1. Mg₂SiGeO₆ (R3, rhombohedral): MACE-MPA-0+D3(BJ) (machine-learned potential) cell volume per atom 9.3 Å^3/atom
2. Ge2As2Te5 (P-3m1), +2% biaxial strain in the (0001) plane: rev-vdW-DF2 cell volume per atom 28.1 Å^3/atom
3. Au₂BiAsO₈ (C2, monoclinic): GGA-PBE cell volume per atom 17.4 Å^3/atom
4. rocksalt scandium antimonide: SevenNet-0 (machine-learned potential) cell volume per atom 25.9 Å^3/atom; vs experimental value: volume = 25.14 Å³/atom (diffraction)
5. CdHg₅S₆ (Pm, monoclinic): PET-OMat-S (machine-learned potential) (remark: without LO-TO splitting) maximum zone-center phonon frequency (no LO-TO splitting) 268 1/cm
6. TiTaAl₆ (Cmmm, orthorhombic), +1.5% equibiaxial strain in (010): PET-OMAD-S (machine-learned potential) cell volume per atom 16.0 Å^3/atom
7. Ti₃NbCo₁₂ (Cmmm, orthorhombic): GGA-PBEsol enthalpy of formation -0.28 eV per atom
8. Mo₄S₅Se₃ (P3m1, trigonal): PBE+D3(BJ) cell volume per atom 18.2 Å^3/atom